Measurements on Co (Fm-3m) find a volume of 11.13 Å³/atom (diffraction). CHGNet 0.3.0 (machine-learned potential) predicts that β-cobalt has a volume of 10.8 Å³ per atom.
GGA-PBEsol gives B2 IrAl a bulk modulus of 247 GPa.
revPBE gives Hf2ZrVSe8 (P-3m1) (biaxially strained by +2% in the (0001) plane) a density of states within about 0.4 eV of the Fermi level of 0.325 states/eV per atom, a spin polarisation near the Fermi level of 60.24 % and a largest spin moment on one atom of 1.616 μB.
SCAN predicts that Sn3Si5 (Cmm2) (+2% uniaxial strain along [100]) has an energy relative to the unstrained cell of 3.345 meV/atom and a uniaxial stress, positive in tension of 2.188 GPa.
GGA-PBEsol predicts that K2AgVSe4 (Fddd) (biaxially strained by -3% in the (001) plane) has a calculated smallest direct gap of 0.995 eV.
GGA-PBEsol predicts that V3WO8 (P2/m) has a volume of 10.1 Å³ per atom.
When CdTe (F-43m) is measured, the density is 5.85 g/cm³ (polycrystal, hot-pressed) and a = 6.471 Å (zincblende). LDA gives cadmium telluride (CdTe) a density of 6.057 g/cm³, a mean distance to the nearest neighbour of 2.775 Å, a lattice constant a of 6.409 Å and a mean distance from the Cd site to its 4 nearest neighbours of 2.775 Å.
As measured, CsCl (Pm-3m) has a band gap of 8.2 eV. HSE06@PBE predicts that rock-salt cesium chloride has a calculated band gap of 6.27 eV.
GGA-PBE gives TaSi3C2Ge2 (Cmm2) (at a pressure of 5 GPa) a volume of 15.1 Å³ per atom.
GW (G0W0@PBE) gives Na2NiO2 (Immm) (+3% axial strain in the [100] direction) a calculated smallest direct gap of 2.498 eV.
GGA-PBEsol gives AuBiTeSe (R3m) a volume of 25.4 Å³ per atom.
GGA-PBE predicts that MgSnAs2 (R3m) (-1.5% uniaxial strain along [11-20]) (remark: doubtful) has a density of states within about 0.2 eV of the Fermi level of 0.074 states/eV per atom.
GGA-PBEsol predicts that AsGa2AlN4 (P-42m) has a density of 5.106 g/cm³, a mean distance to the nearest neighbour of 1.949 Å, a lattice constant a of 4.605 Å, a lattice constant c of 4.561 Å and a mean distance from the As site to its 4 nearest neighbours of 2.115 Å.
GGA-PBEsol predicts that SrPbHf2O6 (P4/nbm) has a density of 9.168 g/cm³, a mean distance to the nearest neighbour of 2.176 Å, a lattice constant a of 5.724 Å and a lattice constant c of 8.267 Å.
optB88-vdW predicts that CdHgZn2S4 (P3m1) has a formation energy of -0.76 eV per atom.
TPSS gives MgCd2ZnS4 (Cm) (keeping the MgCd2ZnSe4 lattice) a hole mass (harmonic mean over directions) of 0.432 m_e.